Cu2 O3 Sr1 (space group #59); DFT (PBEsol); lowest optical phonon at the zone centre (negative if imaginary): 30.63 cm⁻¹
Au1 Sr2 (space group #58), under biaxial strain of +1.2% in the (010) plane; hybrid DFT (HSE06) (remark: without LO-TO splitting); highest zone-center phonon frequency: 125 cm⁻¹
Fe1 Mn1 (space group #221); HSE12 (remark: doubtful); volume: 15.3 Å³ per atom
NiAs-type IrSn; DFT-LDA; volume: 18.9 Å³ per atom [observed: volume 19.05 Å³/atom (diffraction)]
Au1 Cs1 Hg1 Te2 (space group #67); DFT (r2SCAN); volume: 38.0 Å³ per atom
rubidium hydrogen sulfide (RbHS) (space group #160), at p = 3 GPa; DFT (r2SCAN); volume: 22.2 Å³ per atom
BaSr2WO6 (space group C2/m); DFT (r2SCAN); mean distance from Ba to its 5 nearest neighbours: 2.594 Å; mean distance from Sr to its 5 nearest neighbours: 2.524 Å
F6 Li1 Rb1 Zn1 (space group #149), ε_[0001] = +1.5%, uniaxial; BEEF-vdW (remark: doubtful: the average over energy may be far from the value at the Fermi level itself, and can even change the other way); density of states within about 0.2 eV of the Fermi level: 1.683 states/eV per atom
Br2 Cl4 In1 Li1 Na2 (space group #1), ε_[100] = -0.8%, uniaxial; DFT (PBEsol) (remark: without LO-TO splitting); highest zone-center phonon frequency: 275 cm⁻¹
N1 Nd3 Sr1 (space group #221); PBEsol+U; density of states within about 0.2 eV of the Fermi level: 1.126 states/eV per atom; spin polarisation near the Fermi level: -20.36 %; largest spin moment on one atom: 3.034 μB
As1 Sc2 Te1 (space group #194), (0001) in-plane biaxial strain of -3%, no out-of-plane cell relaxation; PET-OMat-S (machine-learned potential); energy relative to the unstrained cell: 21.70 meV/atom; mean in-plane stress, positive in tension: -5.355 GPa
magnesium pyrovanadate (Mg2V2O7) (space group #12); DFT (PBEsol); static dielectric constant: 43.3 [observed: Mg2V2O7 (P-1): static permittivity 10.5 (polycrystal, microwave dielectric measurement)]
N6 Ta4 V1 Zr1 (space group #174); DFT (PBEsol); formation energy: -1.37 eV per atom
Bi2 Li3 Sc1 (space group #164); DFT (r2SCAN); density of states within about 0.2 eV of the Fermi level: 0.128 states/eV per atom; shear modulus (Hill average): 30.97 GPa; Young's modulus (Hill average): 74.86 GPa; elastic constant C11: 90.66 GPa; elastic constant C12: 21.27 GPa; elastic constant C13: 21.33 GPa
Ca1 Lu1 S2 (space group #166); DFT (r2SCAN); formation energy: -2.29 eV per atom
C5 Hf1 Si2 W2 (space group #160); MN15-L (remark: doubtful: the average over energy may be far from the value at the Fermi level itself, and can even change the other way); density of states within about 0.2 eV of the Fermi level: 0.322 states/eV per atom